Computed values

* NaBiZr2O6 [R3]: HSE theoretical direct band gap 4.465 eV
* ordered AgIn0.5Ga0.5O2 [P-6m2, hexagonal]: r²SCAN theoretical direct band gap 1.458 eV
* β-quartz silica, -1% biaxial strain in the (0001) plane: HSE06@PBE theoretical direct band gap 7.538 eV; vs expt.: unstrained SiO2 (P42/mnm): optical gap 8.75 eV (single crystal, 290 K, optical absorption threshold)
* lutetium niobate [P-4m2, tetragonal]: revPBE theoretical direct band gap 2.004 eV
* PbSiC2 [P3m1, trigonal], -1.5% biaxial strain in the (10-10) plane: GW (G0W0@PBE) theoretical direct band gap 1.308 eV
* ordered Mg0.375Zn0.625S0.875Se0.125 [P3m1, trigonal], -2% biaxial strain in the (11-20) plane: HSE06@PBE theoretical direct band gap 2.849 eV
* ordered Rb0.5K0.5Cl [P4/mmm, tetragonal]: r²SCAN theoretical direct band gap 5.617 eV
* calcium metaantimonate [P-31m, trigonal], on the lattice of PbSb2O6: GLLB-SC theoretical direct band gap 5.612 eV
* α-sodium azide: GGA-PBEsol theoretical direct band gap 4.327 eV
* gallium selenide [C2/m, monoclinic]: HSE06@PBE theoretical direct band gap 2.166 eV; vs expt.: GaSe (ε, P-6m2): smallest direct gap 2.13 eV (single crystal, 4.2 K, magneto-optical absorption)
* magnesium tin oxide MgSn5O6 [Pm, monoclinic], at 2.5 GPa: TPSS theoretical direct band gap 1.038 eV
* low kalsilite (KAlSiO4), -2% biaxial strain in the (11-20) plane: optB88-vdW theoretical direct band gap 4.617 eV